Computed values

1. InGaP2 (Pmn21): DFT-PBEsol unit-cell parameter a 3.988 Å, cell length b 8.016 Å, c-axis lattice parameter 5.647 Å, D_calc 4.535 g/cm3, mean nearest-neighbor separation 2.395 Å, shortest nearest-neighbor distance 2.351 Å
2. rhombohedral Al4C3 (R-3m), (11-20) surface, 5.0 Å film: rev-vdW-DF2 EA 4.57 eV
3. orthorhombic platinum silicide, (100) facet, slab thickness = 11.2 Å: optB88-vdW D(E) averaged from about 0.2 eV below to about 0.2 eV above E_F 0.263 states/eV per atom
4. tetragonal Al1 Fe1 Mo1 (#107): EAM (force field) lowest optical phonon frequency at Γ (imaginary shown as negative) 175.2 cm^-1
5. BaSrNb6O12 (R3m): AM05 D(E) averaged from about 0.4 eV below to about 0.4 eV above E_F 0.412 states/eV per atom
6. In2AlSb3 (P3m1), neutral Al interstitial, 24-atom cell, from the pure elements: MACE-MPA-0 (machine-learned potential) defect formation enthalpy ΔH_f 1.35 eV
7. rhombohedral Li3 N8 Na1 Nb4 (#166): DFT-PBEsol volume 10.7 Å³ per atom
8. CdMgSTe (P3m1), (11-20) surface, 4.3 Å film: PBE+D3 (remark: doubtful: it includes the strain energy of another functional's geometry) surface energy σ 0.42 J m-2
9. trigonal In4 S1 Se2 Te1 (#156): HSE06@PBE calculated width of the largest electronic gap close to E_F 0.755 eV, calculated energy of the lowest unoccupied state relative to the highest occupied state 0.755 eV
10. rhombohedral tungsten disulfide, atomically thin sheet, layer count 2: PBE+D3(BJ) mean nearest-neighbor separation 2.409 Å, height difference Δz between the highest and lowest atoms 9.221 Å, average layer spacing d_avg 6.069 Å
11. nickel (Ni): DFT-PBE net magnetic moment μ 0.64 μ_B/atom [expt.: saturation moment per atom = 0.616 μB (extrapolated to 0 K)]
12. trigonal Co1 Ni2 Si6 (#164), Cu_Ni, dopant: Cu, 25%: DFT-PBE D(E) averaged from about 0.4 eV below to about 0.4 eV above E_F 0.245 states/eV per atom
13. trigonal Hf1 S1 Se1 (#164), Br_Se (site 1 of 2), substituted fraction x = 1/16: r2SCAN+D3(BJ) (remark: doubtful) total spin moment m_s of the cell 0.294 μB, maximum atom-resolved spin moment 0.037 μB
14. Al4 P2 S3, slab cut parallel to the (11-20) plane, approximately 8 Å thick, indexed in the ordered unit cell, with Te on the outermost S sites: DFT-PBE mean nearest-neighbor separation 2.418 Å, height difference Δz between the highest and lowest atoms 11.63 Å, substituent–host nearest-neighbor distance in the film 2.867 Å
15. β-AlGaO3: DFT-PBEsol calculated energy gap 3.14 eV [expt.: AlGaO3 (alloy, R-3c): band gap = 6.45 eV (film, XPS energy-loss onset)]
16. trigonal Cd1 O2 Zn1 (#156), Al_Zn (site 2 of 2), substituted fraction x = 1/8: DFT-PBE energy of substitution -3.27 eV